Zn2(BO3)(OH) (P21): calculated and measured properties

### Band gap
| source | value | notes |
|---|---|---|
| an optimally tuned hybrid with spin-orbit coupling | 6.82 eV | calculated |
| HSE06 hybrid DFT | 5.03 eV | calculated |
| r2SCAN+rVV10 | 3.54 eV | calculated |
| DD-RSH-CAM with spin-orbit coupling | 7.59 eV | calculated |
| DD-r2SCANH with spin-orbit coupling | 7.13 eV | calculated |
| DD-RSH-CAM | 7.60 eV | calculated |
| TASK | 5.09 eV | calculated |
| G0W0 from r2SCAN | 6.21 eV | calculated |
| r2SCAN meta-GGA | 3.58 eV | calculated |
| lab | 5.33 eV | powder, 295 K, diffuse reflectance |

### Formation energy
| source | value | notes |
|---|---|---|
| HSE06 hybrid DFT | -1.798 eV/atom | calculated |
| MACE-MPA-0 (machine-learned potential) | -1.848 eV/atom | calculated |
| r2SCAN+rVV10 | -1.855 eV/atom | calculated |
| GGA-PBEsol | -1.726 eV/atom | calculated |
| r2SCAN meta-GGA | -1.838 eV/atom | calculated |
| lab | -3030 kJ/mol for Zn4B2H2O8, or -1.963 eV/atom | formation enthalpy, powder, solution calorimetry in hydrochloric acid |